PBE run on Cs4MnAs2Cl12 in R-3m finished: largest spin moment on one atom = 4.221 μB
PBEsol run on Ni4TiSiO8 in F-43m finished: largest spin moment on one atom = 1.514 μB, Poisson's ratio (Hill average) = 0.352, longitudinal speed of sound in a polycrystal = 7.458 km/s, transverse speed of sound in a polycrystal = 3.565 km/s, elastic Debye temperature = 560.5 K
PBE run on vanadium selenide (VSe₂), atomically thin sheet, ε_biax = +1% in plane finished: largest spin moment on one atom = 1.015 μB, energy relative to the unstrained cell = 2.053 meV/atom, mean in-plane stress, positive in tension = 1.065 N/m
PBE+U run on tungsten iron oxide (W₂Fe₄O₉) in P3̄c1 finished: largest spin moment on one atom = 4.230 μB
PBE+D3(BJ) run on zirconium vanadium sulfide (ZrVS₄) in P3̄m1, -0.5% (0001) biaxial strain finished: largest spin moment on one atom = 0.994 μB, energy relative to the unstrained cell = 0.468 meV/atom, mean in-plane stress, positive in tension = -0.806 GPa
HSEsol run on barium osmium gallium oxide (Ba₂OsGaO₆) in Fm3̄m, with the lattice vectors of Sr₂OsGaO₆ finished: largest spin moment on one atom = 1.362 μB
PBE+U run on europium zinc germanide (EuZnGe) in P6₃/mmc finished: largest spin moment on one atom = 6.740 μB
PBE+U run on nickel silver copper fluoride (Ni₂AgCu₃F₁₂) in Cmmm finished: largest spin moment on one atom = 1.830 μB
PBEsol run on olivine FeLiO₄P, +1% (001) biaxial strain finished: largest spin moment on one atom = 3.587 μB, energy relative to the unstrained cell = 1.033 meV/atom, mean in-plane stress, positive in tension = 2.014 GPa; vs experimental value: unstrained FeLiO4P (olivine, Pnma): ordered moment = 3.93 μB (single crystal, for Fe, 10 K, single-crystal neutron diffraction)
PBE run on grattarolaite (Fe₃O₇P) in R3m, -0.75% (0001) biaxial strain (remark: not the ground state) finished: largest spin moment on one atom = 3.957 μB; vs experimental value: Fe3O7P (R3m): ordered moment = 4.14 μB (for Fe, at 4.5 K, by neutron diffraction, on a powder)
PBE+U run on lithium titanium chromium fluoride (Li₆Ti₂CrF₁₈) in P3̄m1 finished: largest spin moment on one atom = 2.000 μB
WC run on cadmium manganese telluride (CdMnTe₂) in Cm finished: largest spin moment on one atom = 4.016 μB
PBE run on Nb-V-Pt compound Nb₆V₄Pt₅ in P4₂/mnm finished: largest spin moment on one atom = 0.000 μB
PBE run on PbFCl-type ClOPr finished: largest spin moment on one atom = 1.909 μB
PBEsol run on lithium cobalt oxide (Li₈CoO₆) in P6₃cm, ε_[0001] = +2%, uniaxial finished: largest spin moment on one atom = 2.992 μB
PBE run on Sr2RuSnO6 in I4/m (remark: not the ground state; doubtful) finished: largest spin moment on one atom = 1.077 μB
PBE run on vanadium tungsten titanium oxide (V₂WTiO₈) in Pm, with the lattice vectors of Nb₂WTiO₈ (remark: doubtful) finished: largest spin moment on one atom = 1.689 μB
PBEsol run on neodymium manganese oxide (NdMnO₃) in Pm3̄m (remark: not the ground state) finished: largest spin moment on one atom = 3.084 μB; vs experimental value: NdMnO3 (Pnma): ordered moment = 3.22 μB (for Mn, 1.5 K, neutron powder diffraction)
PBEsol run on NaVO2 in R-3m, +1.5% biaxial strain in the (001) plane (remark: not the ground state) finished: largest spin moment on one atom = 1.807 μB, energy relative to the unstrained cell = 3.900 meV/atom, mean in-plane stress, positive in tension = 3.878 GPa; vs experimental value: unstrained NaVO2 (C2/m): ordered moment = 0.98 μB (powder, for V)
r2SCAN run on Cu2MnF4 in P4122 finished: largest spin moment on one atom = 4.600 μB
TPSS run on bismuth iron aluminum oxide (Bi₂FeAlO₆) in C2/m (remark: doubtful) finished: largest spin moment on one atom = 2.149 μB
HSE06 run on TiGaAl2Sb4 in P-4m2 finished: largest spin moment on one atom = 0.907 μB
HSEsol run on Zn2NiO3 in P-3m1 finished: largest spin moment on one atom = 1.703 μB
rSCAN run on potassium gadolinium tin oxide (KGdSn₂O₆) in P4/mmm finished: largest spin moment on one atom = 6.760 μB